Crystal, Symmetry, System, Theory, Remark, Result, experiment
NbWMo5, Fmm2, "+1.6% uniaxial deformation along [001], cell otherwise fixed", MS2, -, density of states within about 0.2 eV of the Fermi energy 0.503 states/eV per atom, -
Ba2ZrPbO6, P4/mmm, biaxially strained by -1% in the (110) plane, PET-OMat-S (machine-learned potential), -, cell volume per atom 15.5 A^3/atom, -
ScBiAl2O6, R32, -, MACE-MPA-0 (machine-learned potential), -, cell volume per atom 10.5 A^3/atom, -
SiGe, Pmma, "(100) in-plane biaxial strain of -3%, no out-of-plane cell relaxation", GFN1-xTB (tight binding), without LO-TO splitting, top zone-centre optical mode 481 cm^-1, "Si0.5Ge0.5 (diamond-type random alloy, Fd-3m): highest zone-centre phonon = 490 cm⁻¹ (film, 300 K, Raman scattering)"
CdCl2, R-3m, +1.5% shear strain between [1-100] and [0001], r²SCAN+D3(BJ), without LO-TO splitting, top zone-centre optical mode 234 cm^-1, -
Nb3Mo3AgAl, Pmm2, uniaxial strain ε = +1.2% along [010], LDA, -, density of states within about 0.2 eV of the Fermi energy 1.084 states/eV per atom, -
Hf2TiSiO8, I-4m2, -, LAK, -, cell volume per atom 11.6 A^3/atom, -
rhombohedral BaTiO3, R3m, strained +1.5% in shear between [0001] and [11-20], PBEsol0, -, calculated VBM–CBM gap 4.63 eV, "unstrained BaTiO3 (P4mm): band gap = 3.05 eV (ceramic, 298 K)"
rock-salt ScN, Fm-3m, -, PBEsol, -, cell volume per atom 11.2 A^3/atom, volume = 10.94 Å³/atom (diffraction)
MoSTe, P63mc, -, LDA, -, E_form -0.70 eV/atom, -
AlAs, -, -, GW (G0W0 from PBE), -, calculated VBM–CBM gap 2.09 eV, band gap = 2.16 eV (approximate)
GeSi6C7, I-4m2, -, PET-OMat-S (machine-learned potential), -, cell volume per atom 10.7 A^3/atom, -
Ru4GeSi3, R3, -, PET-OMat-S (machine-learned potential), -, compression modulus 187 GPa, -
Si3GeSn2, I-4m2, pressure: 1 GPa, GLLB-SC, -, calculated VBM–CBM gap 0.58 eV, -
Hf6CN5, C2/m, "+1.6% uniaxial deformation along [100], cell otherwise fixed", r2SCAN, -, density of states within about 0.4 eV of the Fermi energy 0.250 states/eV per atom; elastic strain energy 4.851 meV/atom; uniaxial normal stress (compression negative) 8.481 GPa, -
graphite (C), P63/mmc, biaxially strained by +0.5% in the (0001) plane, GFN1-xTB (tight binding), without LO-TO splitting, top zone-centre optical mode 1474 cm^-1, "unstrained C (graphite, P63/mmc): highest zone-centre phonon = 1588 cm⁻¹ (E2u intralayer mode, IR active, infrared reflectance)"
Ga5ScN6, Cm, -, PBEsol, -, electron effective mass 0.21 m0, -
CuMnSb, I-4m2, uniaxial strain ε = -3% along [100], PBEsol, -, unit cell dimension c 6.047 angstrom; ρ 7.535 g/cc; average nearest-neighbor distance 2.572 angstrom; min. Cu–1NN distance 2.572 angstrom; largest Cu–ligand distance in the first coordination shell 2.592 angstrom; mean strain normal to the load axis 1.048 %, -
Nb2O5, I4/mmm, -, PBEsol, -, electron effective mass 0.37 m0, "Nb2O5 (α): electron mass = 4 m_e (oxygen-deficient, n-type, Seebeck effect)"
Ga3AlAs2Sb2, R3m, biaxially strained by +2.25% in the (0001) plane, PBE, -, strain component in the direction normal to (0001) -1.064 %, -
NbCr3C4, Pmmm, -, PET-OMat-S (machine-learned potential), -, cell volume per atom 9.4 A^3/atom, -
GaInN2, R-3m, -, PET-OMat-S (machine-learned potential), -, compression modulus 173 GPa, -
Cd4Zn2SSe5, P3m1, -1.5% biaxial strain in the (0001) plane, LDA, -, orientationally averaged effective hole mass (harmonic average) 0.156 m0, -
NaInI4, P3m1, -, r²SCAN+D4, -, cell volume per atom 35.4 A^3/atom, NaInI4 (P21/c): volume = 42.34 Å³/atom (diffraction)
AgAu4Pd, P-6m2, -, PBE, -, cell volume per atom 17.8 A^3/atom, -
Ta2O5, Cmmm, biaxially strained by +1% in the (100) plane, PET-MAD-S 1.6+D3(BJ) (machine-learned potential), -, cell volume per atom 13.9 A^3/atom, unstrained Ta2O5 (Pmmm): volume = 12.73 Å³/atom (diffraction)
YLiOSe, P3m1, -, LDA, -, electron effective mass 0.82 m0, -
Cu2GeSiO6, R3, -, PBE, doubtful: it includes the strain energy of another functional's geometry, E_form -1.28 eV/atom, -
AlB3N4, P-6m2, -, r²SCAN+rVV10, doubtful: it includes the strain energy of another functional's geometry, E_form -0.76 eV/atom, -
Bi2RuFeO6, R3, -, PBEsol, -, net magnetic moment μ 0.39 μB/atom, -
Ag2Bi, R-3m, -, RPBE, doubtful: it includes the strain energy of another functional's geometry, E_form 0.22 eV/atom, -
GaAlP2, P-4m2, biaxially strained by +1.2% in the (110) plane, PBEsol, -, elastic strain energy 2.273 meV/atom; direction-averaged in-plane stress σ_ip (positive for tension) 1.538 GPa, -